rhombohedral Li3In3Rh4F24 [R-3] by PBEsol, with faces that a learned potential relaxed and DFT didn't → nanoparticle formation energy ΔE_f at a size of 5 nm, using slab models relaxed only with a machine-learned interatomic potential -2.022 eV atom⁻¹
orthorhombic LiAgCu2HfTe2S2 [Cmm2] by r2SCAN meta-GGA → optical dielectric constant calculated with r2SCAN 6.54
monoclinic VS [P2/c] by HSE06 hybrid DFT → calculated band gap E_g 2.38 eV
Sr12Al14O33 [I-4] by HSE06 hybrid DFT → calculated minimum vertical gap between the valence and conduction bands 2.84 eV, calculated fundamental gap including spin–orbit effects 2.82 eV
tetragonal MgMn4N5 [I4/m] by r2SCAN meta-GGA → mass per unit volume 5.68 g/cc, formation energy with respect to competing phases 12 meV per atom, atomization energy per atom 4.54 eV atom⁻¹, DOS at the Fermi level 0.14 per eV per atom
orthorhombic Ru3Al2Si (010) surface [Cmmm] by r2SCAN meta-GGA → WF 4.74 eV
rhombohedral TmHfN2 (10-14) surface [R-3m] by DFT (PBEsol) → E_surf 1.51 J/m²
Ca3CdS4 [Pm-3m] by r2SCAN+rVV10 → atomic volume 22.1 Å^3/atom
orthorhombic NiCu4Zn [Cmmm] by r2SCAN meta-GGA → mass per unit volume 9.11 g/cc, formation energy with respect to competing phases 21 meV per atom, atomization energy per atom 3.68 eV atom⁻¹, DOS at the Fermi level 0.32 per eV per atom
rhombohedral Rb10LaIr9O30 [R-3m] by r2SCAN meta-GGA → atomic volume 16.6 Å^3/atom
triclinic Gd16Si8O37 [P1] by r2SCAN meta-GGA → atomic volume 13.5 Å^3/atom
trigonal Ca3Mg2As2Te2 [P-3m1] by r2SCAN+rVV10 → bulk modulus 49 GPa
trigonal Sc10C5Sb4HF [P-3m1] by r2SCAN meta-GGA → atomic volume 16.4 Å^3/atom
tetragonal CaYNi2Ga2 [P4mm] by r2SCAN meta-GGA → elastic shear modulus 34 GPa, Young's modulus E 87 GPa
RbNiIO6 [P312] by r2SCAN+U → bulk modulus 61 GPa
trigonal CaIr2P2 [P3221] by r2SCANh → calculated minimum vertical gap between the valence and conduction bands 0.82 eV, calculated fundamental gap including spin–orbit effects 0.65 eV, mass per unit volume 9.14 g/cc, formation energy with respect to competing phases -44 meV per atom
cubic Ga2Si2O5 [Fm-3m] by HSE06 hybrid DFT → calculated band gap E_g 3.42 eV
hexagonal TbAu2TlAs2 [P63/mmc] by r2SCAN meta-GGA → mass per unit volume 10.38 g/cc, formation energy with respect to competing phases 67 meV per atom, DOS at the Fermi level 0.22 per eV per atom
rhombohedral CoRh4Pd2 [R-3m] by DFT (PBEsol) → atomic volume 13.4 Å^3/atom
tetragonal KHfNbN3 [P4/nmm] by r2SCAN meta-GGA → atomic volume 14.7 Å^3/atom
monoclinic Sc8WN10 [C2/m] by DFT-LDA → elastic shear modulus 159 GPa, Young's modulus E 384 GPa
orthorhombic Y3Cu4Al2 [Amm2] by r2SCAN meta-GGA → net spin moment 0.00 μB/atom
orthorhombic Mg2In2O5 [Pbam] by r2SCAN meta-GGA → bulk modulus 160 GPa
hexagonal RbYO2 [P63/mmc] by r2SCAN+rVV10 → atomic volume 16.8 Å^3/atom
cubic Sr3PbN (111) surface [Pm-3m] by r2SCAN meta-GGA (remark: perhaps lowered by a distortion) → E_surf 0.63 J/m²
trigonal NaGe10MoTe8Se4 [P3m1] by r2SCAN+rVV10 → atomic volume 25.5 Å^3/atom
double perovskite Ca2GaNbO6 by HSE06 hybrid DFT → calculated minimum vertical gap between the valence and conduction bands 5.50 eV, calculated fundamental gap including spin–orbit effects 5.35 eV
Sr16Co7PtMo8O48 [P-1] by r2SCAN+U → formation energy from the elements -2.46 eV atom⁻¹
cubic CaGa2O4 [Fd-3m] by r2SCAN meta-GGA → atomic volume 11.7 Å^3/atom [lab value: CaGa2O4 (P21/c): volume 13.29 Å³/atom (diffraction)]
hexagonal Ta3S4 [P63/m] by r2SCAN meta-GGA → atomic volume 19.2 Å^3/atom
triclinic Ni13Pd2 (11-1) surface [P-1] by r2SCAN meta-GGA → E_surf 2.13 J/m²
CaPt2Sn [Cmcm] by r2SCAN meta-GGA → atomic volume 20.4 Å^3/atom